Crystal & Space group & Case & Theory & Theoretical band gap [eV] & measured \\
\hline
L12 CuNi$_{3}$(111) & - & d$_{slab}$ = 4.0 Å & PBEsol & 0.0 & - \\
Li1 O3 Ta1 & P4mm & - & PBE0@PBE & 4.7 & Li1 O3 Ta1 (R3c): band gap 4.71 eV (UV absorption edge) \\
Ge2 S1 Se1 & Pmc2$_{1}$ & - & rVV10 & 1.1 & Ge2 S1 Se1 (alloy, Pnma): band gap 1.28 eV (optical absorption) \\
Pt1 Se8 Sn3 & C2/m & isolated sheet, N = 2 layers & HSE06@PBE & 1.3 & - \\
O1 S1 Zr1(001) & P2$_{1}$3 & d$_{slab}$ = 11.4 Å & revPBE & 2.0 & - \\
anatase-type ZrO$_{2}$(110) & I4$_{1}$/amd & d$_{slab}$ = 7.1 Å & HSE06@PBE & 5.2 & bulk ZrO2 (phase not stated): band gap 5.8 eV (indirect) \\
Co1 I1 P1 & Pca2$_{1}$ & - & rev-vdW-DF2 & 0.0 & - \\
stishovite (SiO2) & P42/mnm & (001) surface, 8.0 Å film & HSE06@PBE & 4.6 & bulk SiO2 (P42/mnm): optical gap 8.75 eV (single crystal, 290 K, optical absorption threshold) \\
B1 Ta2 & I4/mcm & - & PBEsol & 0.0 & band gap 0 eV (C16 (Al2Cu type), a metal, no gap) \\
RbNaHI & P4mm & (110) surface, 6.1 Å film & HSE06@PBE & 4.1 & - \\
Mg2 S1 Se1(11$\bar{2}$0) & R$\bar{3}$m & d$_{slab}$ = 9.4 Å & PBE & 1.1 & - \\
Cd2MgZnCl8 & - & sheet & HSE06@PBE & 5.4 & - \\
Hf1 O2 & - & thin film exposing the (001) face, thickness of about 8 Å, with substitution of the outermost O by S & PBEsol & 1.7 & - \\
I3 Pb1 Tl1 & Cmcm & - & PBEsol & 2.0 & band gap 2.23 eV (powder, 295 K, diffuse reflectance) \\
H2 Li1 N1 O3 & P2$_{1}$/c & - & HSE06@PBE & 4.7 & - \\
O1 Ti1 & - & thin film exposing the (10$\bar{1}$1) face, thickness of about 7 Å, with substitution of the outermost O by S & PBEsol & 0.0 & - \\
SnGeSe2 & Pmc21 & sheet, 2 layers & PBEsol & 0.7 & - \\
Ge1 O6 Si2 & C222 & - & HSE06 & 6.4 & - \\
Al3 As4 Ga5 N3 Sb1 & P3m1 & - & PBE & 0.0 & - \\
Cd2 S1 Se1(110) & P4/mmm & d$_{slab}$ = 13.8 Å & r2SCAN+rVV10 & 0.2 & - \\
Sb2 Se3 & Pnma & isolated sheet, layer number N = 1 & LDA & 0.8 & bulk Sb2 Se3 (Pnma): band gap 1.2 eV (300 K) \\
SrMgSe2 & P4/mmm & - & GW (G0W0@PBEsol) & 1.8 & - \\
wurtzite CdTe(11$\bar{2}$0) & P6$_{3}$mc & d$_{slab}$ = 4.7 Å & HSE06@PBE & 2.9 & CdTe (P63mc): band gap 1.47 eV (film, UV-Vis absorption) \\
Si6Ge5C & C2 & - & vdW-DF-C09 & 0.0 & - \\
Hf1 Ta1 Te4 & P2/m & - & r2SCAN+rVV10 & 0.0 & - \\
Br2 Cl3 K5(100) & C2/m & d$_{slab}$ = 19.9 Å & PBE & 3.8 & - \\
La1 Sr1(11$\bar{2}$0) & P$\bar{6}$m2 & d$_{slab}$ = 9.6 Å & optB88-vdW & 0.0 & - \\
Nb1 P2 Ta1(100) & Imm2 & d$_{slab}$ = 6.6 Å & HSE06 & 0.0 & - \\
Al2 As1 Ga1 P2(010) & Imm2 & d$_{slab}$ = 9.8 Å & HSE06@PBE & 1.6 & - \\
NaCl-type SrS(110) & - & d$_{slab}$ = 4.2 Å & HSE06@PBE & 3.5 & bulk SrS (face-centred cubic, Fm-3m): band gap 4.3 eV \\
GaPO4 & I-4 & - & PBEsol & 4.8 & GaPO4 (P3121): band gap 7.1 eV \\
Ge1 N2 Zn1 & P2$_{1}$/c & - & r²SCAN & 1.9 & Ge1 N2 Zn1 (Pna21): band gap 3.3 eV (approximate value) \\